## Sc<sub>4</sub>ZnMgO<sub>8</sub> (F-43m, No. 216)
PBE results
lowest zone-center optical phonon frequency (negative if imaginary): 118.4 cm⁻¹
mean high-frequency relative permittivity: 4.234
long-wavelength index of refraction (isotropic average): 2.058
double refraction (n<sub>e</sub> − n<sub>o</sub>): 0.000

## ZrGa2-type Al<sub>2</sub>Ti, +2.4% [100] uniaxial strain
optB88-vdW results
cell volume per atom: 16.2 Å³/atom
experiment: unstrained Al2Ti (Cmmm): volume = 16.09 Å³/atom (diffraction)